{"compound": "hexagonal copper niobium selenide CuNbSe₂", "space_group": "P6₃mc, no. 186", "method": "r2SCAN+rVV10", "atomic volume [Å^3/atom]": 19}
{"compound": "CsRb2K2F5", "space_group": "Immm", "method": "r2SCAN+rVV10", "atomic volume [Å^3/atom]": 21}
{"compound": "rhombohedral potassium radium fluoride KRa₃F₆", "space_group": "R3̄m, no. 166", "method": "r2SCAN", "atomic volume [Å^3/atom]": 26}
{"compound": "trirutile Al₂TeO₆", "method": "r2SCAN+rVV10", "atomic volume [Å^3/atom]": 10}
{"compound": "Ruddlesden-Popper PbBa₂O₄", "space_group": "I4/mmm, no. 139", "method": "r2SCAN+rVV10", "atomic volume [Å^3/atom]": 18, "lab value": "volume = 17.44 Å³/atom (diffraction)"}
{"compound": "orthorhombic rubidium lutetium fluoride RbLuF₄", "space_group": "Pmma, no. 51", "method": "r2SCAN", "atomic volume [Å^3/atom]": 18}
{"compound": "monoclinic Ra₂PbB₂O₆", "space_group": "C2/m, no. 12", "method": "r2SCAN", "atomic volume [Å^3/atom]": 16}
{"compound": "rhombohedral lanthanum aluminum chloride La₂Al₂Cl", "space_group": "R3̄m, no. 166", "method": "r2SCAN+rVV10", "atomic volume [Å^3/atom]": 26}